ScSbO₃ (#148) | DFT-HSE06 | average volume per atom: 18.9 A^3/atom
Cs4Fe3AuAl3H18 (P-1), (1-20) surface, no spin | r²SCAN+rVV10 | specific surface energy: 0.26 J/m^2
Re₂Rb₄O₉ (#1) | r²SCAN0, of the electrons alone, at long wavelengths | birefringence: 0.038 | refractive index n: 1.573
Sr(NH₂)₂ (strontium amide) (#14) | r²SCAN+rVV10 | total magnetic moment per atom: 0.00 μB per atom
Nb₂Au₃Cu₃Se₈ (#160), temperature: 300 | DFT-r2SCAN | κph ∥ c (300 K, BTE, r2SCAN): 0.64 W/mK
Ga₂SiO₅ (#2) | DFT-r2SCAN | first-step mass uptake from ice: 7.3 %
Mo₂V₂O₁₁(010) surface (#2) | r²SCAN+U | ionisation energy: 8.25 eV
SiO₂ (silicon dioxide) (#43) | DFT-r2SCAN | bulk modulus K: 111 GPa; vs experimental value: SiO2 (rutile-type (stishovite), P42/mnm): bulk modulus 302 GPa (ultrasonic interferometry)
GeS₂ (germanium(IV) sulfide) (#137) | DFT-r2SCAN | ε_inf: 5.63
SrGaSn (P-6m2) | DFT-r2SCAN | logarithmic moment ω_log of the Eliashberg spectral function at the r2SCAN level: 7.9 meV | r2SCAN London penetration depth λL in the clean limit: 79 nm | clean-limit coherence length (r2SCAN): 1520 nm | twice the first moment of the Eliashberg function α²F(ω) in r2SCAN: 55 meV²
CsBe2I5 (P31m), temperature: 300 | Boltzmann equation in the hybrid HSE06 | mean relative phonon linewidth at room temperature (BTE, HSE06): 9.40 %
YTiTaO₆ (yttrium titanium tantalate) (#14) | r²SCANh | ε_inf: 4.52 | minimum optical phonon frequency at q = 0: 72 cm^-1 | highest Γ-point phonon frequency including LO–TO splitting: 876 cm^-1
As₂TeS₂ (#5) | r²SCAN+rVV10 | bulk modulus K: 19 GPa
low-temperature orthorhombic lanthanum cuprate | r²SCAN+U | total magnetic moment per atom: 0.00 μB per atom
WNb₄Ti₃C₈ (#166) | DFT-r2SCAN | bulk modulus K: 304 GPa
AlK₂OHF₅ (#3) | DFT-r2SCAN | modulus of rigidity: 14 GPa | tensile modulus: 37 GPa